First-principles data

Zn3InScO6 (R3m) by PBE+U => calculated smallest direct gap 1.815 eV
NaNbSe2 (P63/mmc) by GW (G0W0 from PBEsol) => calculated smallest direct gap 1.581 eV
Cs2AgScF6 (Fm-3m) by DFT (PBE) => calculated smallest direct gap 3.950 eV
BaPbZr₂O₆ (#25), +1.5% (100) biaxial strain by r2SCAN meta-GGA => calculated smallest direct gap 4.161 eV
Ba₂SbI (#156) by B3PW91 => calculated smallest direct gap 2.623 eV
Cs₂PtCl₃I₃ (#160) by HSE06@PBE => calculated smallest direct gap 2.116 eV
TlPbI3 (Pm-3m) by DFT (PBE) => calculated smallest direct gap 1.425 eV [expt.: TlPbI3 (Cmcm): band gap 2.3 eV]
YNbO₄ (#115), at a pressure of 16 GPa by GW (G0W0 from LDA) => calculated smallest direct gap 3.352 eV [expt.: YNbO4 (C2/c): optical gap 4.4 eV (at an unstated temperature, from Tauc plots of transmittance, on a single crystal)]
Na₂Si₂O₅ (#37) by r2SCAN meta-GGA => calculated smallest direct gap 5.171 eV
orthorhombic GeS (Pnma) by rev-vdW-DF2 => calculated smallest direct gap 1.147 eV [expt.: smallest direct gap 1.7 eV (single crystal, 20 K, photoreflectance)]
ScAlBN₃ (#156) by HSEsol => calculated smallest direct gap 4.018 eV
RbGeBrI₂ (#8) by DFT (PBEsol) => calculated smallest direct gap 0.724 eV